RhBiS (P2₁3) was studied in hybrid DFT (HSE06), where its calculated smallest direct gap equals 1.318 eV.

Ga₄P₂AsSb (Pmm2) was studied in PET-MAD-S 1.6 (machine-learned potential), where its shear modulus (VRH average) equals 41.13 GPa, its Young's modulus (Voigt–Reuss–Hill average) equals 102.0 GPa, its Poisson's ratio (Hill) equals 0.240, its empirically estimated Vickers hardness equals 6.211 GPa, its v_L (polycrystal) equals 4.961 km/s and its transverse wave speed c_T in a polycrystalline solid equals 2.903 km/s.

Within RPA@PBEsol, CoPt₃ (I4/mmm) (remark: doubtful: it includes the strain energy of another functional's geometry) is found to have a formation energy from the elements of -0.11 eV per atom.

Au₂CdSnTe₄ (I4̄2m) was studied in hybrid DFT (HSE06), where its formation energy from the elements equals -0.25 eV per atom.

MgPt6Pd (Fm-3m) was studied in DFT (r2SCAN) (remark: doubtful), where its average DOS within approximately ±0.2 eV of the Fermi level equals 0.959 states/eV per atom.

Within hybrid DFT (HSE06), Ti₂Co₂Cu (Immm) is found to have an average DOS within approximately ±0.2 eV of the Fermi level of 0.618 states/eV per atom.

Within N12-SX, MgSnSe₂ (P3̄m1) is found to have a calculated smallest direct gap of 0.870 eV.

LaLu₃Co₄Si₄ (I4mm) was studied in PET-OMat-S (machine-learned potential), where its transverse wave speed c_T in a polycrystalline solid equals 2.515 km/s and its Debye temperature derived from elastic moduli equals 321.1 K.

Within DFT (r2SCAN), NaLi₂BiBr₆ (R3̄) (+2.25% (0001) biaxial strain) is found to have an E_strain of 3.500 meV atom⁻¹ and an avg. in-plane stress (+ = tension) of 0.820 GPa.

ScCoAgZn (Imm2) was studied in r²SCAN+rVV10, where its magnetic moment equals 0.28 μB/atom.

Within DFT (r2SCAN), hexagonal Gd₂O₃ (-2.4% (101̄0) biaxial strain) (remark: without LO-TO splitting) is found to have a highest phonon wavenumber at q = 0 (without LO–TO splitting) of 489 1/cm. As measured, unstrained Gd2O3 (Ia-3) has a highest zone-centre phonon of 569 cm⁻¹ (powder, Raman).

Within DFT (LDA), Nb2CuGe (P4/mmm) is found to have a volume per atom of 14.9 Å³ per atom.